Lattice constant a: calculated and measured

A15 Ti3Pd
- calculated, r2SCAN: 5.041 Å
- expt.: 5.055 Å (A15)

perovskite KFeF3
- calculated, PBEsol: 4.093 Å
- calculated, r2SCAN: 4.09 Å
- expt.: 4.121 Å (cubic perovskite)

Ta2N (P-31m)
- calculated, r2SCAN: 5.29 Å
- calculated, PBEsol: 5.263 Å
- calculated, PBE: 5.316 Å
- expt.: 5.255 Å (trigonal)
- expt.: 5.285 Å (β)

CaZnSn (P63mc)
- calculated, r2SCAN: 4.644 Å
- expt.: 4.655 Å (diffraction)

PuNi3-type YNi3
- calculated, r2SCAN: 4.931 Å
- expt.: 4.977 Å (hexagonal)
- expt.: 4.978 Å (diffraction)
- expt.: 4.978 Å (polycrystal, powder XRD)
- expt.: 4.973 Å (PuNi3 type, powder)

Fe3Ni20B6 (Fm-3m)
- calculated, PBE: 10.45 Å
- calculated, r2SCAN: 10.37 Å
- calculated, PBEsol: 10.33 Å
- expt.: 10.501 Å (Cr23C6 type)

EuPd2Si2 (I4/mmm)
- calculated, HSE06: 4.271 Å
- calculated, PBE0: 4.266 Å
- calculated, r2SCAN: 4.227 Å
- expt.: 4.24 Å (300 K, powder X-ray diffraction)
- expt.: 4.242 Å (295 K, synchrotron powder X-ray diffraction)
- expt.: 4.16 Å (50 K)

VN (Fm-3m)
- calculated, LDA: 4.044 Å
- calculated, PBEsol: 4.073 Å
- expt.: 4.14 Å (cF8)
- expt.: 4.17 Å (NaCl type)
- expt.: 4.139 Å (powder)

MgGd4Ru (F-43m)
- calculated, PBE+U: 13.92 Å
- expt.: 13.814 Å (powder X-ray diffraction)

LaCo3Ga2 (P6/mmm)
- calculated, r2SCAN: 8.978 Å
- calculated, PBE: 9.18 Å
- expt.: 8.892 Å (HoNi2.6Ga2.4 type)

Sr3CrN3 (P63/m)
- calculated, PBE: 7.822 Å
- calculated, r2SCAN: 7.788 Å
- expt.: 7.724 Å (single crystal, single-crystal X-ray diffraction)

MgNi3B2 (P6422)
- calculated, PBE: 4.877 Å
- expt.: 4.88 Å (X-ray diffraction)

spinel CdIn2O4 (Fd-3m)
- calculated, HSE06: 9.19 Å
- calculated, PBEsol: 9.191 Å
- calculated, r2SCAN: 9.201 Å
- expt.: 9.166 Å (spinel, powder)
- expt.: 9.167 Å (spinel)

L21 ScAu2In
- calculated, PBEsol: 6.686 Å
- calculated, r2SCAN: 6.745 Å
- expt.: 6.692 Å (diffraction)
- expt.: 6.695 Å (polycrystal, powder X-ray diffraction)

CsCl-type LaHg (Pm-3m)
- calculated, PBEsol: 3.839 Å
- calculated, PBE: 3.916 Å
- calculated, r2SCAN: 3.9 Å
- expt.: 3.845 Å (CsCl type, 298 K)
- expt.: 3.84 Å (A2, possibly ordered as B2)
- expt.: 3.864 Å (CsCl type)

Li6PO5Cl (F-43m)
- calculated, r2SCAN: 8.207 Å
- calculated, HSE06: 8.212 Å
- expt.: 8.223 Å (X-ray diffraction)